DFT results

Formula & Space group & Functional & Result & expt. \\
\hline
Pt3 Sc2 Si2 & #55 & DFT-PBE & volume 16.3 Å³/atom & volume = 15.87 Å³/atom (298 K, diffraction) \\
Si1 Ti1 & #65 & PET-MAD-S 1.6 (machine-learned potential) & shear modulus (VRH average) 56.86 GPa; VRH Young's modulus 149.3 GPa & Si1 Ti1 (Pnma): Young's modulus = 255 GPa (polycrystal, nanoindentation at 50 mN) \\